C15 YRh2: theory against experiment

Volume. Calculations give 17.38 Å³/atom with PBE0, 17.38 Å³/atom with r2SCAN+rVV10, 17.15 Å³/atom with PET-OMAD-S (machine-learned potential), 17.91 Å³/atom with DFT-PBE, 18.33 Å³/atom with rVV10, 16.8 Å³/atom with DFT (LDA), 17.18 Å³/atom with DFT-PBEsol, 17.37 Å³/atom with hybrid DFT (HSE06), 17.48 Å³/atom with vdW-DF3-opt2, 17.57 Å³/atom with DFT (r2SCAN), 17.2 Å³/atom with r2SCAN0, 17.57 Å³/atom with r2SCAN+SOC, 17.35 Å³/atom with SCAN and 17.7 Å³/atom with PET-MAD-S 1.6 (machine-learned potential). In the lab it is 17.49 Å³/atom (diffraction), 17.29 Å³/atom (diffraction) and 17.56 Å³/atom (diffraction).

Lattice constant a. Calculations give 7.502 Å with DFT (r2SCAN), 7.486 Å with vdW-DF3-opt2, 7.463 Å with r2SCAN+D3, 7.472 Å with PBE0, 7.405 Å with HSEsol, 7.467 Å with SCAN, 7.605 Å with rVV10, 7.47 Å with hybrid DFT (HSE06), 7.442 Å with DFT-PBEsol, 7.453 Å with vdW-DF-cx, 7.546 Å with DFT-PBE, 7.583 Å with BEEF-vdW, 7.382 Å with DFT (LDA) and 7.624 Å with LAK. Measurements give 7.488 Å (C15 Cu2Mg type), 7.489 Å (C15 (MgCu2 type)) and 7.459 Å (C15 Cu2Mg type).

Formation energy. Calculations give -0.831 eV/atom with r2SCANh, -0.729 eV/atom with revPBE, -0.854 eV/atom with hybrid DFT (HSE06), -0.736 eV/atom with DFT-PBE, -0.695 eV/atom with MS2, -0.751 eV/atom with DFT (LDA), -0.873 eV/atom with PBE0, -0.729 eV/atom with DFT-PBEsol, -0.745 eV/atom with BEEF-vdW, -0.72 eV/atom with RPA, on the r2SCAN structure, -0.774 eV/atom with DFT (r2SCAN), -0.72 eV/atom with LAK, -0.754 eV/atom with vdW-DF3-opt2 and -0.753 eV/atom with rev-vdW-DF2. Experiment gives -196 kJ/mol, or -0.678 eV per atom (formation enthalpy, by direct-synthesis calorimetry) and -196.2 kJ/mol, or -0.6778 eV/atom (formation enthalpy, powder, direct synthesis calorimetry at 1473 K).